## NbPd3Te3 in Pmmn, #59
r²SCAN+rVV10 results
crystal density: 8.11 g/cc
formation energy ΔE_cp relative to the most competing phases: 25 meV atom⁻¹
E_coh: 4.38 eV atom⁻¹
total density of states (TDOS) at E_F: 0.28 per eV per atom

## Hf2Zr2Mn6InGa in P-3m1, #164
r²SCAN+DMFT at 600 K with a fixed double counting results
DMFT magnetic-ion character of the band-edge states (lesser of the two edge values, 0 if there is no gap or a broad band defines it): 0.00 %

## NiTi7N8 in P21/m, #11
r²SCAN results
remark: the magnetic order is undecided
highest magnetic moment on any atom: 0.77 Bohr magnetons
magnetisation μ_0M: 0.06 T
abs((N_↑ − N_↓)/(N_↑ + N_↓)) at E_F: 9 %
energy of the lowest non-ferromagnetic order relative to the ferromagnetic state: 0.0 meV per magnetic atom

## Ni2HfZrS6 in R3, #146
r²SCAN+rVV10 results
formation enthalpy: -1.19 eV atom⁻¹

## KTmAgO2 in R3m, #160
r²SCAN results
remark: 4f moments left out
total magnetic moment per atom: 0.00 Bohr magnetons per atom

## AgZn5C3 in P-3, #147
r²SCAN results
formation enthalpy: 0.05 eV atom⁻¹

## YGeO3 in P41212
r²SCAN results
crystal density: 5.10 g/cc
formation energy ΔE_cp relative to the most competing phases: 68 meV atom⁻¹
E_coh: 6.08 eV atom⁻¹

## Rh(NO2)3 in R3, #146
r²SCAN results
total magnetic moment per atom: 0.00 Bohr magnetons per atom

## GaAlN2 in Pmc21, #26, (130) face
r²SCAN results
γ_surf: 2.19 J m⁻²

## K3MnGa2O6(OH)4 in P1, #1
r²SCAN results
V/N: 14.0 A^3/atom

## K8SrCaW4ReO20(AsO4) in R3, #146
G0W0@r²SCAN results
minimum over k of E_c(k) − E_v(k) in r2SCAN-based G0W0: 6.00 eV
E_g,dir − E_g (G0W0 on r2SCAN): 0.07 eV

## Y2CdS4 in I-4m2
r²SCAN results
V/N: 23.1 A^3/atom

## antimony triselenide (Sb2Se3) in Cmce, #64
SCAN results
V/N: 28.3 A^3/atom
expt.: Sb2Se3 (Pnma): volume 27.09 Å³/atom (diffraction)

## MgCdZn2O4 in I-42m, #121
HSE06 results
calculated energy gap: 2.48 eV

## Co2HfSnO6 in P21/c
r²SCAN+U+rVV10 results
crystal density: 7.70 g/cc
formation energy ΔE_cp relative to the most competing phases: 102 meV atom⁻¹

## Cu3In2Ga3P2S6 in P-4m2, #115
HSE06 results
calculated smallest valence-to-conduction band separation at the same k-point: 1.49 eV